Q: What does rVV10 give for mercury(II) cyanamide [#14] (uniaxial [001] strain of +1.2%)?
A: The volume is 15.8 Å³ per atom.
In the lab, unstrained HgCN2 (P21/c) shows a volume of 15.25 Å³/atom (diffraction).

Q: What does BEEF-vdW give for VCr3 [#71]?
A: The volume is 11.9 Å³ per atom.

Task: estimate the DFT (PBEsol) result for AlSb [P63/mmc] (remark: without LO-TO splitting).
Answer: highest zone-center phonon 285 cm⁻¹
Measurements on AlSb (F-43m) find a highest zone-centre phonon of 319 cm⁻¹ (infrared reststrahlen reflectivity).

Q: What does optB86b-vdW+SOC give for MoZn4 [Im-3m]?
A: The magnetic moment is 0.35 μB per atom.

Q: What does Stillinger-Weber (force field) give for HgZn2SSe2 [#8]?
A: The lowest optical phonon at the zone centre (negative if imaginary) is 71.67 cm⁻¹.

Q: What does r2SCAN+D3(BJ) give for Cu2HgZrSe2Te2 [Fmm2] (+2% biaxial strain in the (100) plane, other dimensions held)?
A: The energy relative to the unstrained cell is 8.331 meV/atom and the mean in-plane stress, positive in tension is 2.387 GPa.

Q: What does rVV10 give for CaMnBr6 [C2]?
A: The formation energy is -1.40 eV per atom.

Task: estimate the hybrid DFT (HSE06) result for NaAlS2 [R-3m] (remark: without LO-TO splitting).
Answer: highest zone-center phonon 447 cm⁻¹